Computed values

compound, space group, case, observed, theory, remark, result
Pb2SSe(11-20) slab, R-3m, 4.3 Å slab, -, PET-OMat-S (machine-learned potential), -, surface energy γ 0.18 J/m^2
Hf2SnS6, C2/m, "sheet, 1 layer", -, rev-vdW-DF2, -, electron affinity χ 5.66 eV
rock-salt ClK, Fm-3m, -, band gap 8.7 eV, DFT (PBEsol), -, calculated max. energy gap near E_F 4.901 eV; calculated energy separation between the highest filled and lowest empty states 4.901 eV
defect chalcopyrite CdGa2S4, I-4, "neutral Cd vacancy, 35-atom cell, from the pure elements", -, DFT (PBE), -, formation enthalpy 3.95 eV
CHf2N2Ti, P-3m1, "Zr_Ti center, 1 of 4 replaced", -, SevenNet-l3i5 (machine-learned potential), -, substitution energy E_sub -0.02 eV
Hf3ZrSSe7, Cm, "sheet, 2 layers", -, PW91, -, VBM depth below vacuum 5.54 eV
trigonal Bi2Mg3, -, -, "a = 4.68, c = 7.42 Å (D5_2 type), density 5.94 g/cm³ (hexagonal)", DFT (PBEsol), -, a-axis length 4.658 angstrom; unit-cell edge length c 7.328 angstrom; mass per unit volume 5.920 g cm⁻³; average nearest-neighbor distance 2.957 angstrom; separation of the closest pair of atoms 2.913 angstrom
LaRuSi, P4/nmm, -, "a = 4.211, c = 7.078 Å (diffraction)", DFT (PBEsol), -, a-axis length 4.211 angstrom; unit-cell edge length c 7.019 angstrom
As2BiCu4PS4, Pm, -, -, DFT (PBEsol), -, formation enthalpy -0.17 eV atom⁻¹
B20 CoSi, -, -, -, DFT (LDA), -, V/N 10.4 Å³ per atom
IPd8Sb, P-4, -, -, DFT (LDA), -, electronic DOS in a window of about ±0.4 eV centered on the Fermi energy 0.527 states/eV per atom
shandite-type Ni3S2Sn2, -, -, volume 16.19 Å³/atom (diffraction), PET-OMat-S (machine-learned potential), -, V/N 16.6 Å³ per atom
GaAlS3, P-1, "Br substituting for S (next to 3 Al and 1 Ga), 1 in 18", -, RPBE+D3, "doubtful: the moment doesn't fit the electron count, so bands are partly filled on this k-mesh", total spin magnetic moment of the cell 0.666 μ_B; maximum atom-resolved spin moment 0.129 μ_B
MoReS4, Cm, "2D sheet, layer number N = 1", -, optB86b-vdW, -, electronic DOS in a window of about ±0.2 eV centered on the Fermi energy 0.506 states/eV per atom
In3GaS6, R3, "neutral In interstitial, 30-atom cell", -, DFT (r2SCAN), doubtful, total spin magnetic moment of the cell 0.364 μ_B; maximum atom-resolved spin moment 0.044 μ_B
AlIn2N4Sc, Cm, -, -, DFT (PBEsol), -, lowest zone-centre optic mode frequency (negative when imaginary) 92.74 cm^-1